DFT results

With PET-OMAD-S (machine-learned potential), we obtain for La2LuZr3Ga4 [C222] a ΔHf of -0.35 eV atom⁻¹.

Calculations on HfAuAl [F-43m] with PET-OMAD-S (machine-learned potential) yield a polycrystalline longitudinal sound velocity of 4.466 km/s, a shear sound speed (polycrystalline) of 2.400 km/s and an elastic-constant Debye temperature TD of 293.6 K.

With DFT-r2SCAN, we obtain for SnIrCa [P4/nmm] (under 6 GPa) a softest optical mode frequency at q = 0 (negative if unstable) of 94.01 cm^-1.

Calculations on Sn3SeS5 [R3] with optB88-vdW yield a volume of 24.3 Å³/atom.

Calculations on PtZr3Se8 [P-3m1] with DFT (LDA) yield a density of states within about 0.4 eV of the Fermi energy of 0.182 states/eV per atom.

Calculations on Ba2LuPO6 [Fm-3m] (+1.6% biaxial strain in the (001) plane, other dimensions held) with DFT-PBEsol yield an ε(0) of 25.2.

With PET-OMat-S (machine-learned potential), we obtain for Zn2Ni3Ca [P6/mmm] a bulk modulus B of 104 GPa.

Calculations on SrRhSn [P4/nmm] (+3% uniaxial strain along [110]) with rMS-RPBEl yield a volume of 26.6 Å³/atom.

With DFT-r2SCAN, we obtain for rhombohedral barium bismuthate [R-3] a cell length a of 6.196 Å, a length of lattice vector c of 14.96 Å, a calculated density of 7.900 g/cm^3 and a mean distance to the closest neighbouring atom of 2.264 Å. Experiment gives it a = 6.173, c = 15.015 Å (diffraction). Experiment gives BaBiO3 (orthorhombic) a density of 7.88 g/cm³.

Calculations on Tl2In3P3S3 [Pm] with PET-OMat-S (machine-learned potential) yield a shear sound speed (polycrystalline) of 1.786 km/s and an elastic-constant Debye temperature TD of 193.9 K.

With r2SCAN+SOC, we obtain for Al2In2NSb3 [Pmm2] a density of states within about 0.2 eV of the Fermi energy of 0.126 states/eV per atom.

With r2SCAN+D3(BJ), we obtain for Mg3Te2S [Cm] (remark: doubtful) a hole eff. mass (directional harmonic avg.) of 0.619 m_e.

With DFT-PBEsol, we obtain for CuSc2Si2 [P4/mbm] a density of states within about 0.2 eV of the Fermi energy of 0.563 states/eV per atom, a G_VRH of 73.01 GPa, an E_Hill of 180.2 GPa, a second-order elastic constant C11 of 171.5 GPa, a second-order elastic constant C12 of 68.53 GPa and a second-order elastic constant C13 of 86.17 GPa.

Calculations on ordered Ta0.5Nb0.5SbO5 [Amm2] with SevenNet-0 (machine-learned potential) (remark: without LO-TO splitting) yield a highest Γ-point phonon frequency of 952 cm^-1.

Calculations on Pt2AgAu [P2/m] (+1% biaxial strain in the (001) plane) with DFT-r2SCAN yield a volume of 16.3 Å³/atom.

With HSEsol, we obtain for SrBePH [P3m1] a volume of 14.8 Å³/atom.

Calculations on Co2Mo2W [I4mm] with DFT-r2SCAN yield a cell length a of 3.119 Å, a length of lattice vector c of 14.10 Å, a calculated density of 11.96 g/cm^3, a mean distance to the closest neighbouring atom of 2.572 Å and an average distance from Co to its 14 nearest neighbors of 2.738 Å.

Calculations on IrVGe [F-43m] with PET-OMat-S (machine-learned potential) yield a volume of 16.6 Å³/atom.

With DFT-r2SCAN, we obtain for FeB-type TiSi [Pnma] a first-shell Si bond distance (max.) of 2.753 Å.

With DFT-PBEsol, we obtain for LaCuAs2 [R-3m] a computed band-gap energy of 0.00 eV.

With optB88-vdW, we obtain for B1 scandium phosphide (remark: without LO-TO splitting) a highest Γ-point phonon frequency of 301 cm^-1.

Calculations on ZnHg2Be3Se6 [P3m1] with DFT-HSE06 yield a computed band-gap energy of 0.90 eV.

Calculations on Zr2ZnAl [Pmmm] with DFT-PBEsol yield a bulk modulus B of 110 GPa.

Calculations on Co2Ru3Mo [P-6m2] with r2SCAN+rVV10 yield a density of states within about 0.2 eV of the Fermi energy of 1.008 states/eV per atom, a degree of spin polarisation around EF of 0.16 % and a largest local spin magnetic moment μ_spin of 1.732 Bohr magnetons.